Calculated properties

At the PBE level, bronze-phase titania shows an atomic volume of 12 Å^3/atom. As measured, TiO2 (P42/mnm) has a volume of 10.41 Å³/atom (diffraction).
According to MACE-MPA-0 (machine-learned potential), ordered RuGe₀.₇₅Sn₀.₂₅ (space group R3, no. 146) (ε_biax = +2.4% in the (0001) plane) has an atomic volume of 16 Å^3/atom.
According to rev-vdW-DF2, AlPb₂NbO₆ (space group I4mm, no. 107) (100% unlike-species pairs, Amm2 ordering) (remark: doubtful) has a hole eff. mass (directional harmonic avg.) of 0.457 m_0.
At the SevenNet-0+D3(BJ) (machine-learned potential) level, Sr₂PbSnO₆ (space group C2/m, no. 12) shows a heat of formation of -2.1 eV/atom.
At the PBE level, AgCu₅Al₂ (space group Amm2, no. 38) (remark: doubtful: the k-mesh, or the interpolation on it, may be too coarse) shows a DOS near E_F (about ±0.2 eV) of 0.309 states/eV per atom.
According to PBE, CaLaScO4 (space group I4mm) has a CBM effective mass of 0.70 m_0.
At the SevenNet-0+D3(BJ) (machine-learned potential) level, ZrGeSi2O8 (space group Cmm2) shows a softest optical mode frequency at q = 0 (negative if unstable) of 80.10 cm-1.
According to PET-OMAD-S+D3(BJ) (machine-learned potential), Ir₂ZnB₂ (space group I4/mmm, no. 139) (ε_biax = -1.2% in the (001) plane) has a strain energy per atom of 2.969 meV/atom and an avg. in-plane stress (+ = tension) of -3.718 GPa.
According to r2SCAN, Ag6MnV2F18 (space group P-1) has a net magnetization of 0.2 μB/atom.
At the PBE level, Li₄AgBr₅ (space group I4/mmm, no. 139) shows a CBM effective mass of 0.39 m_0.
At the SevenNet-0 (machine-learned potential) level, MnGeN2 (space group P3m1) (remark: not the ground state) shows a K_0 of 87 GPa.
At the MEAM (force field) level, Fe₂Co₇Ni (space group P3m1, no. 156) (remark: without LO-TO splitting) shows a maximum zone-center phonon frequency (no LO-TO splitting) of 297 cm-1.
At the PBEsol level, fluorite-type platinum dialuminide shows an atomic volume of 17 Å^3/atom. Experimentally, it has a volume of 17.20 Å³/atom (diffraction).
According to AM05, greenockite (cadmium sulphide) has a theoretical minimum direct band gap of 1.344 eV. Experiment gives CdS (P63mc) a band gap of 2.53 eV (298 K).
At the PBEsol level, SrZrPd₂Bi₂ (space group R3m, no. 160) (uniaxial strain ∥ [11̄00]: +1%) shows a strain energy per atom of 0.701 meV/atom and a σ_uniaxial (tensile > 0) of 0.960 GPa.
According to GFN1-xTB (tight binding), ordered Si₀.₅Ge₀.₂₅Sn₀.₂₅ (space group P4̄m2, no. 115) (under uniaxial strain of -3% in the [001] direction, other dimensions fixed) has a strain energy per atom of 7.139 meV/atom and a σ_uniaxial (tensile > 0) of -3.105 GPa.